| Crystal | Space group | System | experiment | Functional | Remark | Result |
|---|---|---|---|---|---|---|
| ordered Sn0.25Ge0.75S | Pm, #6 | - | Sn0.25Ge0.75S (Pnma): band gap = 1.4 eV (nanostructure, diffuse reflectance) | GW (G0W0 from PBEsol) | - | calculated band gap 1.38 eV |
| VAsO5 | P4/nmm | on the lattice of VPO5 | - | evGW0@r²SCAN | - | calculated band gap 4.53 eV |
| BaTa2O6 | P-31m, #162 | +0.8% equibiaxial strain in (0001) | - | r2SCAN | - | lowest optical phonon at the zone centre (negative if imaginary) 22.34 cm⁻¹; mean lattice thermal conductivity at 300 K 3.755 W/(m K); lattice thermal conductivity across the c axis at 300 K 4.625 W/(m K); lattice thermal conductivity along the c axis at 300 K 2.015 W/(m K); mean lattice thermal conductivity at 300 K with a single isotope of each element 3.760 W/(m K) |
| Ge2TiCl8 | C2/m, #12 | - | - | LDA | - | lowest optical phonon at the zone centre (negative if imaginary) -29.45 cm⁻¹ |
| Ca2Al2O5 | Ima2, #46 | - | Ca2Al2O5 (amorphous): formation enthalpy = -695 kcal/mol (298 K, glass) | HSE06 | doubtful: it includes the strain energy of another functional's geometry | energy of formation -3.13 eV per atom |
| In2Se | P-3m1 | - | - | r2SCAN | - | energy of formation -0.39 eV per atom |
| RbLa2TlSe4 | P-6m2, #187 | - | - | PBEsol | - | volume 31.9 Å³ per atom |
| PbSnS3 | C2/m, #12 | - | - | HSEsol | - | lowest optical phonon at the zone centre (negative if imaginary) -41.82 cm⁻¹ |
| LaZnSi | I41md, #109 | - | - | HISS | without LO-TO splitting | top optical phonon 322 cm⁻¹ |
| Hf3InB | Pm-3m, #221 | - | - | r2SCAN | - | density 11.40 g/cm³; mean distance to the nearest neighbour 2.482 Å; lattice constant a 4.584 Å; mean distance from the Hf site to its 2 nearest neighbours 2.292 Å |
| CuAg3 | Pm-3m | on the lattice of PdAg3 | - | WC | doubtful | mean Fermi velocity 10.06 10⁵ m/s |
| In2Ga2S3Se | Cm | +3% biaxial strain in the (100) plane | - | SevenNet-0+D3(BJ) (machine-learned potential) | without LO-TO splitting | top optical phonon 292 cm⁻¹ |
| AsOF | P-1, #2 | under 2 GPa | - | rVV10 | - | lowest optical phonon at the zone centre (negative if imaginary) -121.5 cm⁻¹ |
| Cs5CuSbAs | R3m, #160 | - | - | EV93 | - | hole mass (harmonic mean over directions) 0.992 m_e |
| Cu2NiSiO4 | P2/m, #10 | - | - | HSE06 | without LO-TO splitting | top optical phonon 804 cm⁻¹ |
| BiGaO3 | Cm, #8 | - | - | LDA | - | mean electronic relative permittivity 5.500; long-wavelength refractive index (mean over directions) 2.345 |